Simulation summary

At the rev-vdW-DF2 level, YRe2GeC (Cmcm) shows a heat of formation of -0.25 eV per atom.
At the r²SCAN+D4 level, alpha-MgCl2 (R-3m) (remark: doubtful: it includes the strain energy of another functional's geometry) shows a heat of formation of -2.21 eV per atom. When MgCl2 (R-3m) is measured, the formation enthalpy is -641.4 kJ/mol (298 K, experimental value from the JANAF tables).
At the optB88-vdW level, titanium replacing niobium in TaNb₂C₃ (P-3m1) (1-in-8 replacement) shows a near-Fermi-level density of states (DOS, window half-width ≈ 0.4 eV) of 0.356 states/eV per atom.
According to PBEsol, InSbY₃Al₃N₈ (Pm) has an average electron effective mass of 0.67 m₀.
At the vdW-DF level, a neutral missing tantalum atom in ZrTa₂Si₆ (C222) (36 atoms/cell) shows a near-Fermi-level density of states (DOS, window half-width ≈ 0.4 eV) of 0.300 states/eV per atom.
At the PET-OMAD-S (machine-learned potential) level, the (010) surface of GaAl3As3Sb (Cm) (6.1 Å film) shows a surface energy σ of 0.71 J/m².
According to PBEsol, a neutral missing tungsten atom in WS₃ (Imma) (32 atoms/cell) has a mean outward relaxation of the nearest neighbours around the defect of 0.089 angstrom and a largest displacement magnitude among host-lattice atoms of 0.279 angstrom.
At the rev-vdW-DF2 level, the (001) surface plane of ordered TiGe₀.₅Si₁.₅ (P2/c) (slab thickness = 4.3 Å) shows a near-Fermi-level density of states (DOS, window half-width ≈ 0.2 eV) of 0.761 states/eV per atom.
According to PBE0@PBE, a sheet of La2GeBr2 (R-3m) (3 layers) has a conduction band minimum below the vacuum level of 3.79 eV.
At the PBE level, tantalum replacing tungsten in WO₃ (Cmcm) (1-in-8 replacement) shows a calculated largest energy gap near the Fermi level of 1.442 eV and a calculated E_LUMO − E_HOMO of 0.000 eV. Experiment gives undoped WO3 (monoclinic, P21/c) a band gap of 2.8 eV.
According to LDA, 2H-CuAlO₂ (remark: doubtful: it includes the strain energy of another functional's geometry) has a heat of formation of -2.41 eV per atom.
At the PBE level, rock-salt NbC (Fm-3m) shows a heat of formation of -0.61 eV per atom. Experiment gives NbC (Fm-3m) a formation enthalpy of -140.7 kJ/mol (298 K).
At the PBEsol level, nitrogen replacing carbon (next to 6 Hf) in Al₄Hf₂C₅ (R-3m) (20% N doping) shows a near-Fermi-level density of states (DOS, window half-width ≈ 0.4 eV) of 0.130 states/eV per atom.
At the LDA level, Ge₂Bi₂S₂Te₃ (Cm) shows a volume of 28.0 A^3/atom.
According to r²SCAN+rVV10, the (10-10) surface of wurtzite CdTe (P63mc) (4.0 Å film) has an IP of 5.61 eV. In experiments on CdTe (F-43m), the ionisation energy is 5.78 eV.
According to PBE+D3(BJ), a free-standing 2D crystal of ordered Sn₀.₅Ge₀.₅Se₂ (P2/m) (2L) (remark: doubtful) has a vacuum work function of 5.67 eV.
According to revPBE, Ga substituting for Ti in TiO2 (Fd-3m) (1 in 8) has a total spin magnetic moment of the cell of 0.987 μ_B and a highest spin moment of any atom of 0.092 μ_B.
At the PBE level, the (100) surface plane of WTiO₄ (I-4m2) (slab thickness = 7.9 Å) shows a near-Fermi-level density of states (DOS, window half-width ≈ 0.2 eV) of 0.146 states/eV per atom.
At the PBE level, the (11-20) surface plane of NiFe (P-6m2) (slab thickness = 4.9 Å) shows a net spin moment of 1.76 μB/atom.
At the PET-OMat-S+D3(BJ) (machine-learned potential) level, 3R-WS₂ shows a volume of 17.6 A^3/atom. As measured, it has a volume of 17.74 Å³/atom (diffraction).
At the PBE+D3(BJ) level, the (11-20) surface plane of LiCl (P6₃mc) (slab thickness = 11.8 Å) (remark: doubtful: it includes the strain energy of another functional's geometry) shows a surface energy σ of 0.34 J/m².
At the SCAN level, Cs2Sn2Cl3Br3 (Amm2) (remark: doubtful: it includes the strain energy of another functional's geometry) shows a heat of formation of -1.54 eV per atom.
At the PBEsol level, the (11-20) surface plane of RuCoAl₄ (R-3m) (slab thickness = 8.1 Å) shows a vacuum work function of 4.53 eV.
At the PBEsol level, PdZn (R-3m) shows a near-Fermi-level density of states (DOS, window half-width ≈ 0.2 eV) of 0.368 states/eV per atom and a mean Fermi speed of 8.128 10⁵ m/s.
According to r²SCAN+SOC, the (001) surface plane of IrPtSi₂ (P2₁/m) (slab thickness = 18.1 Å) has a vacuum work function of 4.80 eV.
According to PBEsol, a (100) film of InGaAlAs3 (about 8 Å thick ({100} on the underlying tetragonal axes), with Sb for the outermost As) has an IP of 4.35 eV.
According to r²SCAN+D4, ordered Cd₀.₇₅Zn₀.₂₅O (C2/m) has a calculated smallest valence-to-conduction band gap at the same k-point of 0.310 eV. In the lab, Cd0.75Zn0.25O (alloy, Fm-3m) shows an optical gap of 2.8 eV.
According to PET-OMat-S (machine-learned potential), a free-standing 2D crystal of ScNbSe₄ (P2/m) (layer number N = 1) (remark: doubtful: it includes the strain energy of another functional's geometry) has a heat of formation of -1.07 eV per atom.
According to PBEsol, the (110) surface plane of MnAuZn₂ (P4/mmm) (slab thickness = 3.9 Å) has an average nearest-neighbor distance ⟨dNN⟩ of 2.635 angstrom, a slab thickness between the outermost nuclei of 2.482 angstrom and a shortest nearest-neighbor distance of 2.628 angstrom.
At the HSE06@PBE level, a free-standing 2D crystal of Bi₄Sb₂Te₇S₂ shows a calculated band gap Eg of 1.09 eV.
According to LAK, the (11-20) surface plane of ordered In₀.₅Al₀.₅N (R3m) (slab thickness = 9.9 Å) has an IP of 5.39 eV.
According to PBE, the (010) surface plane of Fe₃Co₂Ni (Cmmm) (slab thickness = 11.7 Å) has an average nearest-neighbor distance ⟨dNN⟩ of 2.431 angstrom, a slab thickness between the outermost nuclei of 9.878 angstrom and a shortest nearest-neighbor distance of 2.361 angstrom.